formula & symmetry & case & functional & remark & result & expt. \\
\hline
LaAg2 & Fd-3m & - & PET-OMAD-S (machine-learned potential) & - & formation energy per atom -0.3 eV per atom & - \\
TaMoSSe$_3$ & P3m1, trigonal & neutral point defect H$_\text{i}$, relative to the pure elements, supercell of 24 atoms & DFT (PBE) & doubtful: it includes the strain energy of another functional's geometry & formation energy -0.6 eV & - \\
α-Ge(111) surface & - & 13.3 Å film with H-terminated surfaces & HSE06 hybrid DFT & - & theoretical minimum direct band gap 0.913 eV & - \\
Ge$_2$Si & I$\bar{4}$m2, tetragonal & point defect Bi$_\text{Ge}$ (next to 4 Ge), substituted fraction x = 1/20 & DFT-LDA & - & substitution energy 1.4 eV & - \\
IrPt$_7$ & Cmmm, orthorhombic & point defect Ag$_\text{Ir}$, substituted fraction x = 1/4 & r2SCAN meta-GGA & doubtful: it includes the strain energy of another functional's geometry & substitution energy -0.3 eV & - \\
Fe2CoNi & Pmmm & (110) surface, 3.9 Å film & SevenNet-0 (machine-learned potential) & - & E$_{surf}$ 1.8 J/m2 & - \\
rock-salt YN & Fm-3m & (001) surface, 14.7 Å film & DFT (PBE) & - & theoretical bandgap 0.2 eV & bulk YN (Fm-3m): band gap = 1.5 eV \\
beta-TaNO & P21/c & - & DFT (PBE) & - & theoretical minimum direct band gap 2.160 eV & smallest direct gap = 2.67 eV (powder, optical) \\
In$_2$TeSe & R3m, rhombohedral & 2D sheet, number of layers: 3 & PBE+D3(BJ) & - & cleavage energy 0.3 J/m2 & - \\
PtPd2 & P-3m1 & Ni substituting for Pd (next to 12 Pd), 1 in 16 & r²SCAN+rVV10 & doubtful & electronic DOS in a window of about ±0.4 eV centered on the Fermi energy 1.250 states/eV per atom; spin polarization ratio near the Fermi energy -28.17 % & - \\
Mg$_4$CdSe$_5$(11$\bar{2}$0) surface & R3m, rhombohedral & 4.3 Å thick film & AM05 & doubtful: it includes the strain energy of another functional's geometry & E$_{surf}$ 0.4 J/m2 & - \\
NaMoO2 & R-3m & (11-20) surface, 7.1 Å film & r2SCAN meta-GGA & - & E$_{surf}$ 1.3 J/m2 & - \\
AlGa$_7$P$_7$Sb & Cm, monoclinic & - & DFT-LDA & doubtful: it includes the strain energy of another functional's geometry & formation energy per atom -0.3 eV per atom & - \\
Ni$_4$Si$_3$Ge & Pm, monoclinic & - & r2SCAN meta-GGA & - & electronic DOS in a window of about ±0.4 eV centered on the Fermi energy 0.279 states/eV per atom & - \\
Cs$_3$KCl$_2$I$_2$ & I4/mmm, tetragonal & - & r2SCAN meta-GGA & doubtful: the cell and its end members may not have kept one structure & K$_2$ClI–Cs$_2$ClI mixing energy (P4/mmm endmembers as reference) 21.62 meV atom⁻¹ & - \\
TiSiC$_2$ & R3m, rhombohedral & - & DFT (PBEsol) & - & harmonic mean of the directional hole effective masses 1.386 mₑ; isotropic shear modulus μ (Hill approximation) 63.83 GPa; modulus of elasticity (Hill average) 172.2 GPa; c$_{11}$ 348.9 GPa; c$_{12}$ 114.5 GPa & - \\
LiPd$_2$Sn(110) surface & Fm$\bar{3}$m, cubic & 6.7 Å thick film & DFT (PBE) & - & E$_{surf}$ 0.9 J/m2 & - \\
In$_2$GaSe$_2$S & Cm, monoclinic & 2D sheet, number of layers: 2 & PBEsol+D3 & doubtful & ionization potential (IP) 5.6 eV & - \\
wurtzite SiGe(10$\bar{1}$0) surface & - & 13.6 Å film with H-terminated surfaces & GLLB-SC & - & theoretical minimum direct band gap 1.170 eV & - \\
GaAlAs$_2$ & Cm, monoclinic & - & DFT-LDA & - & mean atomic volume 22 Å³/atom & - \\
NbWS$_4$ & Pmma, orthorhombic & 2D sheet, number of layers: 2 & r²SCAN+rVV10 & - & electronic DOS in a window of about ±0.2 eV centered on the Fermi energy 0.413 states/eV per atom & - \\
AlB2-type YB2 & P6/mmm & - & DFT (PBEsol) & - & electronic DOS in a window of about ±0.4 eV centered on the Fermi energy 0.345 states/eV per atom & - \\
TaMo & Cmmm, orthorhombic & - & MACE-MPA-0 (machine-learned potential) & - & mean atomic volume 17 Å³/atom & - \\
CuRu$_3$ & Pm$\bar{3}$m, cubic & - & r2SCAN meta-GGA & doubtful: it includes the strain energy of another functional's geometry & formation energy per atom 0.3 eV per atom & - \\